Computed values

## CrAs2Se6 in R3, +1.6% (0001) biaxial strain
r2SCAN-L results
magnetic moment per atom: 0.22 μB/atom

## FeRhPdMn in I-4m2, at 9 GPa
PBEsol+SOC results
magnetic moment per atom: 0.02 μB/atom

## CoFe in C2/m
DFT-PBEsol results
magnetic moment per atom: 0.31 μB/atom
observed: CoFe (Pm-3m): saturation moment per atom 2.4 μB (nearly complete atomic order)

## PbMn2Cl6 in P-31m, +2% uniaxial strain parallel to [0001]
DFT-PBEsol results
magnetic moment per atom: 1.11 μB/atom

## Mn4Co5 in I4/mmm, ε = +3.6% along [100], all other strain components zero
DFT-r2SCAN results
magnetic moment per atom: 2.57 μB/atom

## HfFeIr2Co2Ga2 in P-4m2
HISS results
magnetic moment per atom: 0.75 μB/atom

## MnNi5Fe2 in I4/mmm, (001)-plane biaxial strain: -3%, cell clamped out of plane
DFT-r2SCAN results
magnetic moment per atom: 1.51 μB/atom

## rutile chromium dioxide in P4_2/mnm
DFT (LDA) results
remark: not the ground state
magnetic moment per atom: 0.00 μB/atom
observed: saturation moment per atom 0.69 μB (low-temperature saturation value)

## Na3SbCo2O6 in C2/m, spins 120° spiral
DFT-PBEsol results
magnetic moment per atom: 0.00 μB/atom

## CuMnGaS3 in P1, parallel (FM) spin order
mBEEF results
magnetic moment per atom: 0.83 μB/atom

## Co2CrGaO6 in R3, (0001)-plane biaxial strain: +1.6%, cell clamped out of plane
vdW-DF-C09 results
magnetic moment per atom: 0.30 μB/atom

## UCo2Si2 in Fmmm
PBEsol+SOC results
magnetic moment per atom: 0.00 μB/atom

## Zr3Fe2Rh in P4/mmm
DFT-PBEsol results
magnetic moment per atom: 0.15 μB/atom

## Co2Ni in Pnma
vdW-DF-C09 results
magnetic moment per atom: 1.29 μB/atom

## C20H12N4NiS8 in P-1, at 4 GPa
rVV10 results
magnetic moment per atom: 0.01 μB/atom

## Ti3Co5Al2 in P4/mmm
AM05 results
magnetic moment per atom: 0.20 μB/atom

## Pu2Rh2In in P4/mbm, +2.4% uniaxial strain along [100], other dimensions held
DFT-r2SCAN results
magnetic moment per atom: 1.97 μB/atom

## SrCaFe2O4 in I4/mmm
TASK results
magnetic moment per atom: 0.97 μB/atom

## KH3Cu2S2O10 in C2/m
PBEsol+SOC results
magnetic moment per atom: 0.11 μB/atom

## CuFe2IO6 in R3, using the CuNi2IO6 cell parameters
HISS results
magnetic moment per atom: 1.00 μB/atom

## TlNiInF6 in P312
DFT-PBEsol results
magnetic moment per atom: 0.22 μB/atom

## Fe7Al in Fm-3m
PBEsol+SOC results
remark: doubtful: the result may owe much to the strain of another method's geometry
magnetic moment per atom: 1.89 μB/atom

## VAu2 in Cmcm, -4.5% uniaxial strain parallel to [100]
DFT-PBEsol results
magnetic moment per atom: 0.00 μB/atom

## TiFeCoSi in F-43m
DFT-r2SCAN results
magnetic moment per atom: 0.25 μB/atom
observed: saturation moment per atom 0.3108 μB (magnetometry)

## MnC2N2S2 in C2/m, parallel (FM) spin order
DFT (LDA) results
magnetic moment per atom: 0.71 μB/atom

## CuAl2-type iron digermanide, -0.75% uniaxial strain parallel to [001]
DFT-r2SCAN results
magnetic moment per atom: 0.56 μB/atom

## MoCo in Pm-3m
TPSS results
remark: not the ground state
magnetic moment per atom: 1.11 μB/atom

## dimanganese nitride in Pnnm, +1% (001) biaxial strain
WC results
magnetic moment per atom: 1.46 μB/atom

## Ba2MnSe4 in Fmmm, -1% uniaxial strain parallel to [100]
DFT-HSE06 results
remark: not the ground state
magnetic moment per atom: 0.00 μB/atom

## CrAuSe4 in P2/m, spins up-up-down
DFT-HSE06 results
magnetic moment per atom: 0.17 μB/atom

## Ir2CoPt in P4mm, parallel (FM) spin order
DFT-PBEsol results
magnetic moment per atom: 0.37 μB/atom

## VMnCo4Ga2 in R-3m, +3% (0001) biaxial strain
DFT-PBEsol results
magnetic moment per atom: 0.76 μB/atom